Calculated properties

Crystal  Symmetry  Case  Functional  Volume [Å³/atom]  measured
Be₄ZnMgN₄  P2/m  -  HSEsol  7.5  -
FeO(OH)  Pna21  -  r2SCAN  8.2  FeO(OH) (Cmc21): volume = 9.31 Å³/atom (diffraction)
Au₂Cs₃Br  Cmcm  -  r²SCAN+rVV10  40.6  -
ZrTa6B4C5  R-3m  -  r2SCAN  10.6  -
Lu₂LiNaO₄  R3m  -  HSE06  12.9  -
NiFe2VO6  P21  -  r2SCAN  9.9  -
CrTaSi  Pnma  NM calculation  r2SCAN  13.8  -
Rh₃LaGe₂  P6/mmm  NM calculation  r2SCAN  17.5  -
trigonal kalsilite (AlKSiO₄)  -  -  PBE  15.0  volume = 14.32 Å³/atom (diffraction)
antifluorite potassium monoxide  Fm3̄m  -  r2SCAN  21.5  volume = 22.22 Å³/atom (diffraction)
Gd₃KS₅  Cmcm  -  PBE  26.3  -
ScAgTe₂  R3̄m  -  r2SCAN  26.9  -
CoTiSi  P6̄2m  -  r2SCAN  12.8  -
Co₂Sc  Fd3̄m  NM calculation  r2SCAN  13.0  Co2Sc (Fd-3m): volume = 13.63 Å³/atom (diffraction)
antifluorite dilithium selenide  -  -  r2SCAN  17.9  volume = 18.05 Å³/atom (diffraction)
CuAuTe4  P2/c  -  r²SCAN+rVV10  26.7  -
Pb₂O₃  Pcc2  -  r2SCAN  19.9  Pb2O3 (P21/c): volume = 15.28 Å³/atom (diffraction)
SnO₂ (tin(IV) oxide)  Cmmm  -  HSE06  13.1  SnO2 (P42/mnm): volume = 11.92 Å³/atom (diffraction)
MnCoCs₂Cl₆  P3̄m1  -  r²SCAN+U+rVV10  27.1  -
Pt₂FeLi  P4/mmm  -  PBE  13.7  -
AlHgCuI₆  C2  -  r²SCAN+rVV10  41.8  -
NiZrS2  P3m1  -  r2SCAN  17.0  -
PdNiCs₄O₄  C2/m  -  r²SCAN+rVV10  19.2  -
AlMn₂RbO₆  Cmcm  -  r²SCAN+rVV10  13.9  -
MgAsBr₂  P3̄m1  -  r²SCAN+rVV10  26.3  -
MgHf3Re2  P4/mmm  -  r2SCAN  19.1  -
K3Ni2O4(O2)  P1  -  r2SCAN  18.1  -
SnLaLiP₂  Pnma  -  r2SCAN  24.6  -
Ba2ScRuO6  Fm-3m  -  r2SCAN  13.5  -
Co3F8  C2/m  -  r²SCAN+U  11.9  -
elpasolite Cs2LiLaBr6  Fm-3m  -  HSE06  36.9  -
FeMn₂LiO₄  I4̄  -  r2SCAN  11.8  -